First-principles data

Ti<sub>2</sub>Cu<sub>3</sub> [P4/nmm] was studied in r2SCAN, where its formation energy from the elements equals -0.14 eV per atom. Experimentally, it has a formation enthalpy of -46.8 kJ/mol (calorimetry).

Within r²SCAN+U, SrCoP<sub>2</sub>O<sub>7</sub> [P2<sub>1</sub>/c] is found to have a formation energy from the elements of -2.64 eV per atom.

CuMg2InSe4 [Cm] was studied in r²SCAN+rVV10, where its formation energy from the elements equals -0.96 eV per atom.

Within r2SCAN, Zr3C2H [P-3m1] (no spin) is found to have a formation energy from the elements of -0.84 eV per atom.

Within r²SCAN+rVV10, Ca3Au2Bi2 [Immm] is found to have a formation energy from the elements of -0.80 eV per atom.

Within r²SCAN+rVV10, V<sub>3</sub>S<sub>4</sub> [C2/m] is found to have a formation energy from the elements of -1.32 eV per atom.

NiAs-type NiTe [P63/mmc] was studied in r²SCAN+rVV10, where its formation energy from the elements equals -0.17 eV per atom. Experimentally, it has a formation enthalpy of -8.52 kcal/mol (NiAs type, 298 K).

Cd<sub>3</sub>O<sub>2</sub>S [Cc] was studied in HSE06, where its formation energy from the elements equals -0.90 eV per atom.